First-principles data

PBE predicts that L10 AuPd (P4/mmm) has a density of 15.22 g/cm³, a mean distance to the nearest neighbour of 2.857 Å, a lattice constant a of 2.868 Å, a lattice constant c of 4.025 Å and a mean distance from the Pd site to its 12 nearest neighbours of 2.861 Å.

PBEsol predicts that LuVO$_3$ (Pm-3m) (cell parameters taken from LaVO$_3$) (remark: doubtful) has a largest spin moment on one atom of 0.626 μB. In experiments on unstrained LuVO3 (Pnma), the ordered moment is 1.2 μB (single crystal, for V, single-crystal neutron diffraction and spherical neutron polarimetry).